First-principles data

When Ni6Ga2N in Fm-3m is calculated with LAK (remark: doubtful: it includes the strain energy of another functional's geometry), the formation energy is -0.14 eV per atom.
When Hf4SSe6Te in Cm is calculated with r²SCAN+D3(BJ), the formation energy is -1.52 eV per atom.
When In7GaS8 in Cm is calculated with rev-vdW-DF2, the formation energy is -0.61 eV per atom.
When Pt7ZnSi2 in I4/mmm is calculated with DFT (PBEsol), the formation energy is -0.58 eV per atom.
When Sr5CaZn4 in P4/mmm is calculated with DFT (r2SCAN), the formation energy is -0.13 eV per atom.
We ran BEEF-vdW on CuCdAlS3 in Cm (remark: doubtful: it includes the strain energy of another functional's geometry) and found that its formation energy is -0.79 eV per atom.
We ran BEEF-vdW on V3Rh2Pt3 in Pm (remark: doubtful: it includes the strain energy of another functional's geometry) and found that its formation energy is -0.42 eV per atom.
We ran DFT (r2SCAN) on TiCo2Sn in P4/mmm (remark: doubtful: it includes the strain energy of another functional's geometry) and found that its formation energy is -0.21 eV per atom. In the lab, TiCo2Sn (Fm-3m) shows a formation enthalpy of -154 kJ/mol (powder, 298 K, high-temperature direct synthesis calorimetry).
We ran SG4 on Cu4Hg2Ge2Te3S5 in Pm (remark: doubtful: it includes the strain energy of another functional's geometry) and found that its formation energy is -0.15 eV per atom.
When Rb2HOCl in P21/m is calculated with DFT (PBEsol), the formation energy is -1.60 eV per atom.
When TaSn3S6Se2 in Pm is calculated with r²SCAN-L (remark: doubtful: it includes the strain energy of another functional's geometry), the formation energy is -0.61 eV per atom.
We ran PET-MAD-S 1.6 (machine-learned potential) on Mg8Au3Sn2 in Cmmm and found that its formation energy is -0.37 eV per atom.
When Cs4CdFeF8 in Cmmm is calculated with hybrid DFT (HSE06), the formation energy is -2.68 eV per atom.
When 4H-GaSe is calculated with r²SCAN+rVV10 (remark: doubtful: it includes the strain energy of another functional's geometry), the formation energy is -0.67 eV per atom. In the lab, GaSe (phase not stated) shows a formation enthalpy of -146.4 kJ/mol (298 K).
When Mg4SnSb in P4/mmm is calculated with DFT (r2SCAN), the formation energy is -0.25 eV per atom.
We ran DFT (PBEsol) on Sc3Ru2NiSn3 in P-62m and found that its formation energy is -0.62 eV per atom.